Calculated properties

crystal	space group	system	method	remark	result	observed
ScSbSeTe2	R3m	-	PET-OMat-S+D3(BJ) (machine-learned potential)	-	C44 28.11 GPa; Poisson's ratio (Hill) 0.273	-
Ag2Pd5S	No. 107	-	PET-OMat-S (machine-learned potential)	-	C44 26.69 GPa; Poisson's ratio (Hill) 0.376	-
Ag2Pt5Zr	No. 139	-	MACE-MPA-0 (machine-learned potential)	-	C44 68.69 GPa; Poisson's ratio (Hill) 0.329; longitudinal sound velocity vl (polycrystalline) 3.830 km s⁻¹; polycrystalline transverse sound velocity 1.932 km s⁻¹; θD from elastic constants 252.2 K	-
Y4CaSrO8	No. 216	-	PBEsol	-	C44 58.07 GPa; Poisson's ratio (Hill) 0.335; longitudinal sound velocity vl (polycrystalline) 6.242 km s⁻¹; polycrystalline transverse sound velocity 3.112 km s⁻¹; θD from elastic constants 413.2 K	-
Pb2HgMgAs4	No. 82	in the unit cell of MgHgSn2As4	PBEsol	-	C44 21.81 GPa; Poisson's ratio (Hill) 0.379; longitudinal sound velocity vl (polycrystalline) 3.409 km s⁻¹; polycrystalline transverse sound velocity 1.505 km s⁻¹; θD from elastic constants 166.8 K	-
Al4RuCo2	No. 160	-	MACE-MPA-0 (machine-learned potential)	-	C44 54.24 GPa; Poisson's ratio (Hill) 0.305; longitudinal sound velocity vl (polycrystalline) 6.184 km s⁻¹; polycrystalline transverse sound velocity 3.274 km s⁻¹; θD from elastic constants 456.0 K	-
Zr2Mn2CGe2	No. 139	-	PBEsol	-	C44 74.38 GPa; Poisson's ratio (Hill) 0.252; longitudinal sound velocity vl (polycrystalline) 6.488 km s⁻¹; polycrystalline transverse sound velocity 3.734 km s⁻¹; θD from elastic constants 511.2 K	-
GaAuSc	No. 187	-	MACE-MPA-0 (machine-learned potential)	-	C44 38.95 GPa; Poisson's ratio (Hill) 0.295; longitudinal sound velocity vl (polycrystalline) 4.094 km s⁻¹; polycrystalline transverse sound velocity 2.208 km s⁻¹; θD from elastic constants 276.7 K	-
NiCoRu	No. 156	-	SevenNet-0 (machine-learned potential)	-	C44 40.01 GPa; Poisson's ratio (Hill) 0.401; longitudinal sound velocity vl (polycrystalline) 5.674 km s⁻¹; polycrystalline transverse sound velocity 2.309 km s⁻¹; θD from elastic constants 338.5 K	-
Cd6ZnS2Se5	R3m	-	PET-OMat-S (machine-learned potential)	-	C44 14.87 GPa; Poisson's ratio (Hill) 0.341; longitudinal sound velocity vl (polycrystalline) 3.721 km s⁻¹; polycrystalline transverse sound velocity 1.830 km s⁻¹; θD from elastic constants 201.7 K	-
Al4GaBSb6	No. 156	-	PET-OMAD-S (machine-learned potential)	-	C44 26.00 GPa; Poisson's ratio (Hill) 0.275; HV (empirical estimate) 4.347 GPa; longitudinal sound velocity vl (polycrystalline) 4.445 km s⁻¹; polycrystalline transverse sound velocity 2.476 km s⁻¹; θD from elastic constants 273.4 K	-
Ti2MoPt	P4/mmm	-	MACE-MPA-0 (machine-learned potential)	-	C44 54.25 GPa; Poisson's ratio (Hill) 0.333; longitudinal sound velocity vl (polycrystalline) 5.095 km s⁻¹; polycrystalline transverse sound velocity 2.548 km s⁻¹; θD from elastic constants 339.4 K	-
HgCd5SSe5	No. 146	-	PET-MAD-S 1.6 (machine-learned potential)	-	C44 11.94 GPa; Poisson's ratio (Hill) 0.367; longitudinal sound velocity vl (polycrystalline) 3.434 km s⁻¹; polycrystalline transverse sound velocity 1.573 km s⁻¹; θD from elastic constants 173.0 K	-
Zn4Hg3CdSe8	No. 156	-	SevenNet-0 (machine-learned potential)	-	C44 11.82 GPa; Poisson's ratio (Hill) 0.365; longitudinal sound velocity vl (polycrystalline) 3.283 km s⁻¹; polycrystalline transverse sound velocity 1.513 km s⁻¹; θD from elastic constants 169.2 K	-
PtErO2	No. 166	-	SevenNet-0 (machine-learned potential)	-	C44 11.82 GPa; Poisson's ratio (Hill) 0.397; longitudinal sound velocity vl (polycrystalline) 3.633 km s⁻¹; polycrystalline transverse sound velocity 1.501 km s⁻¹; θD from elastic constants 200.9 K	-
AuNi2Ti2	No. 127	-	SevenNet-l3i5 (machine-learned potential)	-	C44 50.42 GPa; Poisson's ratio (Hill) 0.371; longitudinal sound velocity vl (polycrystalline) 4.874 km s⁻¹; polycrystalline transverse sound velocity 2.207 km s⁻¹; θD from elastic constants 304.6 K	-
ErTlS2	No. 194	-	PET-OMat-S (machine-learned potential)	-	C44 19.72 GPa; Poisson's ratio (Hill) 0.278; longitudinal sound velocity vl (polycrystalline) 3.358 km s⁻¹; polycrystalline transverse sound velocity 1.861 km s⁻¹; θD from elastic constants 208.4 K	-
Co2Ni9As	P4/mmm	-	PET-OMat-S (machine-learned potential)	-	C44 96.68 GPa; Poisson's ratio (Hill) 0.320; longitudinal sound velocity vl (polycrystalline) 5.656 km s⁻¹; polycrystalline transverse sound velocity 2.910 km s⁻¹; θD from elastic constants 435.6 K	-
Pd4OsSc5	No. 123	-	SevenNet-l3i5 (machine-learned potential)	-	C44 30.92 GPa; Poisson's ratio (Hill) 0.406; longitudinal sound velocity vl (polycrystalline) 4.556 km s⁻¹; polycrystalline transverse sound velocity 1.809 km s⁻¹; θD from elastic constants 233.2 K	-
MnFe5Tl4	P4/mmm	-	PET-OMat-S (machine-learned potential)	doubtful: it relaxed to a cell whose proportions differ from the given one's by over 8%	C44 21.79 GPa; Poisson's ratio (Hill) 0.366; longitudinal sound velocity vl (polycrystalline) 2.849 km s⁻¹; polycrystalline transverse sound velocity 1.310 km s⁻¹; θD from elastic constants 171.2 K	-
TiNb2C2	P4/mbm	-	PET-OMat-S (machine-learned potential)	-	C44 127.4 GPa; Poisson's ratio (Hill) 0.267; longitudinal sound velocity vl (polycrystalline) 7.510 km s⁻¹; polycrystalline transverse sound velocity 4.236 km s⁻¹; θD from elastic constants 616.7 K	-
Ni4Pt4Fe5	No. 87	-	EAM (force field)	-	C44 82.49 GPa; Poisson's ratio (Hill) 0.406; longitudinal sound velocity vl (polycrystalline) 4.076 km s⁻¹; polycrystalline transverse sound velocity 1.620 km s⁻¹; θD from elastic constants 239.5 K	-
VGaCu2S4	No. 82	-	MACE-MPA-0 (machine-learned potential)	-	C44 29.08 GPa; Poisson's ratio (Hill) 0.365; longitudinal sound velocity vl (polycrystalline) 4.896 km s⁻¹; polycrystalline transverse sound velocity 2.256 km s⁻¹; θD from elastic constants 282.6 K	-
NbCo4Ge3	I4/mmm	-	PET-OMat-S (machine-learned potential)	-	C44 31.40 GPa; Poisson's ratio (Hill) 0.396; longitudinal sound velocity vl (polycrystalline) 5.077 km s⁻¹; polycrystalline transverse sound velocity 2.103 km s⁻¹; θD from elastic constants 303.0 K	-
NiAs-type PtSb	No. 194	-	PET-OMat-S (machine-learned potential)	-	C44 18.24 GPa; Poisson's ratio (Hill) 0.406; longitudinal sound velocity vl (polycrystalline) 3.488 km s⁻¹; polycrystalline transverse sound velocity 1.389 km s⁻¹; θD from elastic constants 168.9 K	-
In2Pd	No. 140	-	MACE-MPA-0 (machine-learned potential)	-	C44 22.47 GPa; Poisson's ratio (Hill) 0.334; longitudinal sound velocity vl (polycrystalline) 3.386 km s⁻¹; polycrystalline transverse sound velocity 1.690 km s⁻¹; θD from elastic constants 204.2 K	-
NbW4Cr5	P4/mmm	-	PET-OMat-S (machine-learned potential)	-	C44 91.08 GPa; Poisson's ratio (Hill) 0.308; longitudinal sound velocity vl (polycrystalline) 5.595 km s⁻¹; polycrystalline transverse sound velocity 2.948 km s⁻¹; θD from elastic constants 406.4 K	-
Ta6PdSn	P3	-	PET-OMAD-S (machine-learned potential)	-	C44 96.07 GPa; Poisson's ratio (Hill) 0.332; longitudinal sound velocity vl (polycrystalline) 4.284 km s⁻¹; polycrystalline transverse sound velocity 2.147 km s⁻¹; θD from elastic constants 276.0 K	-
AlCo2Si	No. 225	moments aligned ferromagnetically	HSEsol	-	C44 133.8 GPa; highest spin moment of any atom 0.884 μB; Poisson's ratio (Hill) 0.269; longitudinal sound velocity vl (polycrystalline) 7.551 km s⁻¹; polycrystalline transverse sound velocity 4.244 km s⁻¹; θD from elastic constants 641.1 K	-
chalcopyrite InAgTe2	-	-	PBEsol	-	C44 20.06 GPa; Poisson's ratio (Hill) 0.354; longitudinal sound velocity vl (polycrystalline) 3.253 km s⁻¹; polycrystalline transverse sound velocity 1.547 km s⁻¹; θD from elastic constants 161.6 K	longitudinal speed of sound = 3.12 km/s (at room temperature, by ultrasonic pulse-echo, on a polycrystal), transverse speed of sound = 1.504 km/s (polycrystal, 295 K, ultrasonic pulse-echo), Debye temperature = 155.9 K (extrapolated to 0 K)
Fe2Ba2O5	No. 123	-	PBEsol	not the ground state; doubtful	C44 70.23 GPa; Poisson's ratio (Hill) 0.247; longitudinal sound velocity vl (polycrystalline) 5.842 km s⁻¹; polycrystalline transverse sound velocity 3.386 km s⁻¹; θD from elastic constants 472.4 K	-
Ga2TlAg3S6	No. 82	-	PET-OMAD-S (machine-learned potential)	-	C44 23.72 GPa; Poisson's ratio (Hill) 0.369; longitudinal sound velocity vl (polycrystalline) 4.043 km s⁻¹; polycrystalline transverse sound velocity 1.843 km s⁻¹; θD from elastic constants 220.0 K	-